When SrCaTiZrO6 (space group F-43m) is calculated with r2SCAN meta-GGA, the density is 4.681 g cm⁻³, the average nearest-neighbor distance ⟨dNN⟩ is 2.135 Å, the lattice parameter a is 8.014 Å and the average nearest-neighbor distance at the 6-coordinate Ti site is 1.945 Å.

We ran DFT (PBE) on half-Heusler YNiBi and found that its density is 8.690 g cm⁻³, its average nearest-neighbor distance ⟨dNN⟩ is 2.807 Å, its lattice parameter a is 6.483 Å and its average nearest-neighbor distance at the 8-coordinate Ni site is 2.807 Å. In experiments on YNiBi (F-43m), a = 6.41 Å (half-Heusler (MgAgAs type), single crystal, X-ray diffraction).

When RbCuO (space group I4/mmm) (I-4m2 starting geometry) is calculated with r2SCAN meta-GGA, the density is 4.175 g cm⁻³, the average nearest-neighbor distance ⟨dNN⟩ is 2.168 Å, the lattice parameter a is 9.495 Å, the lattice parameter c is 5.823 Å and the minimum nearest-neighbour distance for Cu is 1.827 Å. When it is measured, a = 9.541, c = 5.812 Å (diffraction).

When BaSrHf₂O₆ (space group P4/mmm) is calculated with DFT (PBEsol), the density is 7.925 g cm⁻³, the lattice parameter a is 4.141 Å and the lattice parameter c is 8.282 Å.